First-principles data

BaGa2O4 (Ama2) | HSE | average volume per atom: 16 Å³ per atom
Mg5Ni (P4/mmm) | GGA-PBEsol | B0: 47 GPa
Co5Al3 (Im-3m) | r²SCAN+SOC | total magnetic moment per atom: 0.7 μB per atom
1T-SiTe2 (P-3m1) | rVV10 (remark: doubtful) | density of states within about 0.4 eV of the Fermi energy: 0.525 states/eV per atom
Rb2Zn2OSe2 (C2/m), +1% uniaxial strain along [100] | GGA-PBEsol | lowest zone-centre optic mode frequency (negative when imaginary): 67.70 cm⁻¹ | direction-averaged optical dielectric constant: 4.918 | directionally averaged long-wavelength refractive index: 2.218
K2Mg3SnP4 (C222) | HSE | calculated band gap Eg: 1.8 eV
GaAl4N5 (I4/m) | GGA-PBEsol | enthalpy of formation: -1.2 eV/atom
CoAs2 (P21/c) | GGA-PBEsol (remark: without LO-TO splitting) | highest Γ-point phonon frequency: 332 cm⁻¹
SnVS3Se (P3m1), on the lattice of SnTaS3Se | r²SCAN+SOC | density of states within about 0.2 eV of the Fermi energy: 0.462 states/eV per atom | largest on-site spin moment: 1.362 Bohr magnetons | maximum absolute local orbital moment: 0.021 Bohr magnetons
Zr4RhGa (I422) | r²SCAN | density of states within about 0.2 eV of the Fermi energy: 0.790 states/eV per atom | polarization-averaged intraband plasma energy: 3.123 eV | free-carrier plasma energy in the ab plane: 2.289 eV | Drude plasma frequency for light polarized along c: 4.333 eV | ρ × λ (directional average): 17.70 10⁻¹⁶ Ω m² | in-plane ρ0 × λ (⊥ c): 30.17 10⁻¹⁶ Ω m²
D022 TaAl3 (I4/mmm), -0.5% (100) biaxial strain | HSE | lowest zone-centre optic mode frequency (negative when imaginary): 167.5 cm⁻¹
Ru2CuNi (P4mm) | GGA-PBEsol | lowest zone-centre optic mode frequency (negative when imaginary): 145.4 cm⁻¹ | 300 K lattice-scattering resistivity in the basal plane: 13.87 μΩ-cm | c-axis ρe-ph at 300 K: 20.03 μΩ-cm | λep: 0.476 | electron MFP at 300 K: 4.460 nm
Hg4CdSe2Te3 (Imm2), -0.5% (010) biaxial strain | GGA-PBEsol (remark: without LO-TO splitting) | highest Γ-point phonon frequency: 174 cm⁻¹
La3Au3SbP2H3 (R3) | revTPSS (remark: doubtful: the gap is so narrow that the bands may be inverted) | me*: 0.18 m₀
Cd3GeN (Pm-3m) | N12 | enthalpy of formation: 0.6 eV/atom
Ga2AlInAs3Sb (Cm), -1% (100) biaxial strain | GW (G0W0 from HSE06) | calculated lowest direct band-gap energy E_dir: 1.289 eV
YSc2In2N5 (R-3m), -0.75% biaxial strain in the (0001) plane | GGA-PBEsol | lowest zone-centre optic mode frequency (negative when imaginary): 83.02 cm⁻¹ | average lattice thermal conductivity at 300 K: 9.728 W/(m·K) | κ_lat ⊥ c at 300 K: 11.42 W/(m·K) | c-axis lattice thermal conductivity at 300 K: 6.353 W/(m·K) | isotropic average of the lattice thermal conductivity tensor at 300 K in the absence of isotopic disorder: 9.737 W/(m·K)
ZrRhAg2 (I4/mmm) | DFT-LDA (remark: without LO-TO splitting) | highest Γ-point phonon frequency: 222 cm⁻¹
HfVI6 (P-31m) | PBEsol+DMFT (remark: not the ground state) | maximum long-time d-shell magnetic moment in the paramagnetic phase: 2.996 Bohr magnetons | instantaneous d-shell moment (maximum over sites): 3.133 Bohr magnetons
Mn5HgS2Te4 (P3m1), using the Cd5HgS2Te4 cell parameters | HSE | total magnetic moment per atom: 2.1 μB per atom
Fe4Pd6ZnAg (I4/mmm) | GGA-PBEsol | mixing energy relative to Fe2Pd3Zn and Fe2Pd3Ag in the P4/mmm structure: 4.158 meV atom⁻¹ | νH: 0.322 | polycrystalline longitudinal sound velocity: 5.136 km s⁻¹ | transverse sound velocity vt of the polycrystalline aggregate: 2.634 km s⁻¹ | Debye characteristic temperature from elastic data: 366.9 K
Na4SeS (P4/mmm) | optB88-vdW | calculated band gap Eg: 2.2 eV
Co2NbSi2 (I4/mmm), +1.6% (100) biaxial strain | SevenNet-l3i5 (machine-learned potential) | lowest zone-centre optic mode frequency (negative when imaginary): 155.4 cm⁻¹
MgZn4Se5 (R3m) | GGA-PBEsol | lowest zone-centre optic mode frequency (negative when imaginary): 32.39 cm⁻¹ | direction-averaged optical dielectric constant: 6.846 | directionally averaged long-wavelength refractive index: 2.616
Mo3HfS7Te (P3m1) | DFT-LDA | density of states within about 0.4 eV of the Fermi energy: 0.163 states/eV per atom
AlGa3P4 (P3m1), [0001]–[1-100] shear strain: +5.4% | r²SCAN | lowest zone-centre optic mode frequency (negative when imaginary): 65.79 cm⁻¹
wurtzite ZnTe | r²SCAN | average volume per atom: 29 Å³ per atom [experiment: volume = 27.59 Å³/atom (diffraction)]
Ca2HfZrSbP3 (Pm), +1% biaxial strain parallel to (001), zero out-of-plane strain | GGA-PBEsol | lowest zone-centre optic mode frequency (negative when imaginary): 81.04 cm⁻¹
In2TaNbO8 (P2) | HSE | enthalpy of formation: -2.4 eV/atom
MgCu4P2 (P42/mnm) | r²SCAN | unit cell dimension a: 7.117 Å | lattice constant c: 3.743 Å | mass density: 5.963 g cm⁻³ | avg. NN distance rNN: 2.344 Å
Zn3STe2 (P63mc) | Stillinger-Weber (force field) (remark: without LO-TO splitting) | highest Γ-point phonon frequency: 409 cm⁻¹
NaSbS2 (R3m) | GGA-PBEsol (remark: without LO-TO splitting) | highest Γ-point phonon frequency: 257 cm⁻¹